Simulation summary

| Formula | Space group | Case | Method | Remark | Result | experiment |
|---|---|---|---|---|---|---|
| mercury chromium selenide (HgCr2Se4) | Fd-3m, #227 | - | SCAN | - | Cr spin magnetic moment ms 2.86 μB | ordered moment 3 μB (for Cr, 2 K, saturation magnetization per Cr ion) |
| chalcopyrite CGSe | I-42d, #122 | - | PBE+D3 | - | a 5.595 Å; c-axis length 11.104 Å | a = 5.607, c = 10.99 Å |
| Magnéli phase V5O9 | - | - | BEEF-vdW | - | a 5.537 Å; b-axis lattice constant 7.072 Å; c-axis length 8.446 Å; lattice angle α 69.37 degrees; lattice parameter β 75.15 degrees; interaxial angle gamma 70.81 degrees | a = 5.467, b = 7.007 Å (X-ray diffraction, on the paper's own axes) |
| calcite-type iron(III) borate | R-3c, #167 | - | optB86b-vdW | - | volume 9.0 A^3/atom | volume 8.95 Å³/atom (diffraction) |
| orthoferrite YFO | - | - | revPBE+D3 | - | Fe spin magnetic moment ms 3.55 μB | - |
| sillenite Bi12TiO20 | - | - | rVV10 | - | heat of formation -1.54 eV per atom | - |
| cubic strontium titanium trioxide | Pm-3m, #221 | at the r2SCAN geometry | RPA | - | energy of cohesion 6.10 eV per atom | - |
| eta-Ti4Ni2O | - | - | LDA | - | volume 12.1 A^3/atom | volume 12.98 Å³/atom (diffraction) |
| NaClO3 | P213 | - | r2SCAN | - | heat of formation -0.73 eV per atom | formation enthalpy -365.8 kJ/mol (cubic) |
| green phase BaTm2CuO5 | - | - | r²SCANh | 4f levels left out | theoretical E_gap 3.01 eV | - |
| gamma-CuI | F-43m | - | r2SCAN | - | bulk modulus 44 GPa | bulk modulus 36.6 GPa (powder, high-pressure neutron diffraction) |
| bismoclite (bismuth(III) oxychloride) | - | - | vdW-DF3-opt2 | - | a 3.910 Å; c-axis length 7.346 Å | a = 3.883, c = 7.347 Å (tetragonal) |
| spinel ZnGa2O4 | Fd-3m | on the r2SCAN structure | r²SCANh | - | theoretical Eg (direct) 4.34 eV | - |
| orthorhombic arsenic anhydride | - | - | PBE0 | - | theoretical Eg (direct) 4.48 eV | - |
| NiAs-type PtSn | - | - | BEEF-vdW | - | a 4.211 Å; c-axis length 5.563 Å | a = 4.11 Å (NiAs type) |
| LiIn | Fd-3m, #227 | - | HSE06 | - | aggregate shear modulus 20.3 GPa; Young's modulus (isotropic average) 52.1 GPa; isotropic Poisson ratio ν 0.281; elastic stiffness coefficient c11 49.9 GPa; elastic stiffness coefficient c12 34.6 GPa; elastic stiffness coefficient c13 34.6 GPa | C11 55.89 GPa (single crystal, 293 K, ultrasonic), C12 41.69 GPa (single crystal, 293 K, ultrasonic) |
| cubic cadmium difluoride | - | - | rev-vdW-DF2 | - | volume 13.3 A^3/atom | volume 13.03 Å³/atom (diffraction) |
| Fe4O5 | Cmcm | - | vdW-DF3-opt2 | - | volume 9.6 A^3/atom | volume 9.94 Å³/atom (diffraction) |
| CeSn3 | Pm-3m | - | revPBE+D3 | - | aggregate shear modulus 40.6 GPa; Young's modulus (isotropic average) 102 GPa; isotropic Poisson ratio ν 0.253; elastic stiffness coefficient c11 108 GPa; elastic stiffness coefficient c12 49.2 GPa; elastic stiffness coefficient c13 49.2 GPa | Young's modulus 69 GPa (nanoindentation), C11 81 GPa |
| danburite (CaSi2B2O8) | - | - | HSEsol | - | theoretical E_gap 7.65 eV | - |
| cubic perovskite caesium calcium chloride | - | - | AM05 | - | a 5.415 Å | a = 5.399 Å (cubic perovskite, 260 K, neutron powder diffraction) |
| ThCr2Si2-type LaPd2As2 | - | - | rev-vdW-DF2 | - | a 4.330 Å; c-axis length 10.417 Å | - |
| GdPd3 | Pm-3m, #221 | - | HSEsol | - | Gd spin magnetic moment ms 7.02 μB | - |
| olivine lithium magnesium orthophosphate | - | - | PBE0 | of the electrons alone, at long wavelengths | refractive index (RI) 1.59; birefringence Δn 0.0175 | - |
| cubic cadmium(II) telluride | - | - | AM05 | - | bulk modulus 38 GPa | bulk modulus 42.4 GPa (cubic, 298 K) |
| wurtz-stannite AgCd2GaS4 | - | at the r2SCAN geometry | HSE06 with spin-orbit coupling | - | theoretical Eg (direct) 2.22 eV | band gap 2.15 eV (300 K) |
| GdAgGe | P-62m | - | vdW-DF2 | - | net magnetization 2.33 μB/atom | - |
| rutile ruthenia | - | - | HSE06 | - | heat of formation -1.09 eV per atom | formation enthalpy -72.8 kcal/mol (298 K) |
| KEuGeS4 | P21 | - | HSE06+D3 | - | volume 24.3 A^3/atom | volume 25.33 Å³/atom (167 K, diffraction) |
| Ca5(BO3)3F | Cm | on the r2SCAN structure | DD-r²SCANH | - | theoretical E_gap 8.07 eV | - |
| neodymium ferrite (NdFeO3) | Pnma, #62 | - | vdW-DF-cx | - | heat of formation -2.51 eV per atom | formation enthalpy -1358 kJ/mol, or -2.814 eV/atom (298.15 K, solid-state electrochemical cells and DSC) |
| cubic CsPbCl3 | Pm-3m | - | revPBE+D3 | - | aggregate shear modulus 10.1 GPa; Young's modulus (isotropic average) 26.2 GPa; isotropic Poisson ratio ν 0.303; elastic stiffness coefficient c11 51.8 GPa; elastic stiffness coefficient c12 7.4 GPa; elastic stiffness coefficient c13 7.4 GPa | shear modulus 5.67 GPa (cubic perovskite, single crystal, 323 K, isotropic Hill average from single-crystal elastic constants, ultrasonic pulse), Poisson's ratio 0.373 (cubic perovskite, 323 K, Hill average of single-crystal constants, pulse ultrasonic elastic constants) |